We ran r2SCAN on SnSiC2 in P3m1 and found that its theoretical largest spacing between adjacent energy levels near the Fermi level is 1.330 eV and its theoretical HOMO-LUMO gap is 1.330 eV.
When neutral antisite I on the Br sublattice (I_{Br}) in Sn2BrI3 in P3m1 (cell size N_atoms = 24) is calculated with LDA, the theoretical largest spacing between adjacent energy levels near the Fermi level is 1.484 eV and the theoretical HOMO-LUMO gap is 1.484 eV.
We ran HSEsol on CsRbSnI6 in F-43m and found that its theoretical largest spacing between adjacent energy levels near the Fermi level is 2.045 eV and its theoretical HOMO-LUMO gap is 0.589 eV.
When a neutral Al vacancy in MgAl2O4 spinel in Fd-3m (28-atom cell) is calculated with PBE, the theoretical largest spacing between adjacent energy levels near the Fermi level is 4.697 eV and the theoretical HOMO-LUMO gap is 0.000 eV.
We ran r2SCAN+D4 on a neutral Zn vacancy (site 3 of 4) in MgZn4S4Se in R3m (30-atom cell) (remark: doubtful: the moment doesn't fit the electron count, so bands are partly filled on this k-mesh) and found that its theoretical largest spacing between adjacent energy levels near the Fermi level is 2.292 eV and its theoretical HOMO-LUMO gap is 0.000 eV.
We ran HSE06@PBE on Si4O7N in P1 (intermediate defect pair) and found that its theoretical largest spacing between adjacent energy levels near the Fermi level is 3.409 eV, its theoretical HOMO-LUMO gap is 2.571 eV, its cell spin magnetic moment is 2 μ_B and its maximum local spin moment is 0.289 μ_B.
When cubic Rb2Te is calculated with PBE, the theoretical largest spacing between adjacent energy levels near the Fermi level is 2.006 eV and the theoretical HOMO-LUMO gap is 2.006 eV. Measurements on Rb2Te (phase not stated) find a band gap of 3.3 eV.
When InSc6N7 in C2/m is calculated with HSE06, the theoretical largest spacing between adjacent energy levels near the Fermi level is 1.512 eV and the theoretical HOMO-LUMO gap is 1.512 eV.
We ran HSE06 on Ti-site Hf (Hf_{Ti}) (site 1 of 2) in TiSi2C3 in P3m1 (1/8 substitution) and found that its theoretical largest spacing between adjacent energy levels near the Fermi level is 1.995 eV and its theoretical HOMO-LUMO gap is 1.995 eV.
When TiHf2S3Se3 in P3m1 is calculated with HSEsol, the theoretical largest spacing between adjacent energy levels near the Fermi level is 0.283 eV and the theoretical HOMO-LUMO gap is 0.283 eV.
We ran HSE06 on a neutral vacancy on the O sublattice (V_{O}) (site 1 of 5) in LaP3O9 in C2221 (cell size N_atoms = 26) and found that its theoretical largest spacing between adjacent energy levels near the Fermi level is 7.168 eV and its theoretical HOMO-LUMO gap is 7.168 eV.
We ran HSE03 on In-site Hg (Hg_{In}) (site 2 of 2) in GaAlIn2Sc2N6 in Pmm2 (1/4 substitution) (remark: doubtful: the moment doesn't fit the electron count, so bands are partly filled on this k-mesh) and found that its theoretical largest spacing between adjacent energy levels near the Fermi level is 1.398 eV, its theoretical HOMO-LUMO gap is 0.000 eV, its cell spin magnetic moment is 0.747 μ_B and its maximum local spin moment is 0.102 μ_B.
When a nanosheet of Al2TeSe is calculated with HSE06@PBE, the theoretical largest spacing between adjacent energy levels near the Fermi level is 2.219 eV and the theoretical HOMO-LUMO gap is 2.219 eV.
We ran PBE on Si2CGe in I-42d and found that its theoretical largest spacing between adjacent energy levels near the Fermi level is 0.465 eV and its theoretical HOMO-LUMO gap is 0.465 eV.
When Pb substituting for Bi (site 3 of 4) in Bi4I3Br in Cm (1 in 12) is calculated with PBE+D3(BJ), the theoretical largest spacing between adjacent energy levels near the Fermi level is 0.405 eV and the theoretical HOMO-LUMO gap is 0.000 eV.
When cubic SnBaO3 is calculated with HSE06@PBE, the theoretical largest spacing between adjacent energy levels near the Fermi level is 2.502 eV and the theoretical HOMO-LUMO gap is 2.502 eV. Experimentally, it has a band gap of 3.1 eV (perovskite).
We ran HSE06 on Cl-site Se (Se_{Cl}) in fluorite-type SrCl2 in Fm-3m (25% Se doping) (remark: doubtful: the k-mesh, or the interpolation on it, may be too coarse) and found that its theoretical largest spacing between adjacent energy levels near the Fermi level is 4.243 eV, its cell spin magnetic moment is 0.333 μ_B and its maximum local spin moment is 0.175 μ_B. As measured, undoped SrCl2 (Fm-3m) has a band gap of 7.5 eV (Cl K and L2).
When Al substituting for Si (site 2 of 2) in HfZrSi2O8 in I-4m2 (1 in 6) is calculated with mBJ, the theoretical largest spacing between adjacent energy levels near the Fermi level is 5.256 eV and the theoretical HOMO-LUMO gap is 0.211 eV.
When Si substituting for N in AlN in F-43m (1 in 16) is calculated with PBE+D3(BJ), the theoretical largest spacing between adjacent energy levels near the Fermi level is 1.445 eV and the theoretical HOMO-LUMO gap is 0.000 eV. Experimentally, undoped AlN (zinc blende, F-43m) has a band gap of 5.34 eV (indirect).
We ran r2SCAN on W substituting for Ta in TaNbO5 in Pm (under +2.4% of biaxial strain in the (001) plane (on the ordered crystal's own axes), 1 in 4) and found that its theoretical largest spacing between adjacent energy levels near the Fermi level is 1.982 eV and its theoretical HOMO-LUMO gap is 0.000 eV.
When Nb substituting for Ti (site 1 of 2) in HfTi3O8 in Cmmm (1 in 6) is calculated with WC (remark: doubtful: the moment doesn't fit the electron count, so bands are partly filled on this k-mesh), the theoretical largest spacing between adjacent energy levels near the Fermi level is 2.003 eV and the theoretical HOMO-LUMO gap is 0.000 eV.
We ran r2SCAN0 on a neutral vacancy on the In sublattice (V_{In}) (site 2 of 2) in defect chalcopyrite In2ZnTe4 (cell size N_atoms = 35) and found that its theoretical largest spacing between adjacent energy levels near the Fermi level is 1.945 eV, its theoretical HOMO-LUMO gap is 1.945 eV, its cell spin magnetic moment is 1 μ_B and its maximum local spin moment is 0.291 μ_B. Experimentally, undoped In2ZnTe4 (I-4) has a band gap of 1.4 eV (indirect, photoconductivity).
When a neutral vacancy on the As sublattice (V_{As}) in ZB InAs (cell size N_atoms = 32) is calculated with HSE06, the theoretical largest spacing between adjacent energy levels near the Fermi level is 0.825 eV, the theoretical HOMO-LUMO gap is 0.000 eV, the cell spin magnetic moment is 1 μ_B and the maximum local spin moment is 0.024 μ_B. Experimentally, undoped InAs (zinc blende, F-43m) has a band gap of 0.42 eV.
We ran PBEsol on the neutral Sn self-interstitial (Sn_{i}) in SnSi5N8 in Pm (cell size N_atoms = 28) and found that its theoretical largest spacing between adjacent energy levels near the Fermi level is 1.435 eV and its theoretical HOMO-LUMO gap is 1.435 eV.